With DFT (PBEsol), we obtain for Sc3In (space group Pm-3m) (remark: without LO-TO splitting) a maximum zone-center phonon frequency (no LO-TO splitting) of 232 cm^-1.

With DFT (r2SCAN), we obtain for cubic LiZnP (lithium zinc phosphide) (space group F4̄3m) (remark: without LO-TO splitting) a maximum zone-center phonon frequency (no LO-TO splitting) of 377 cm^-1. Measurements on LiZnP (F-43m) find a highest zone-centre phonon of 363 cm⁻¹ (Raman scattering).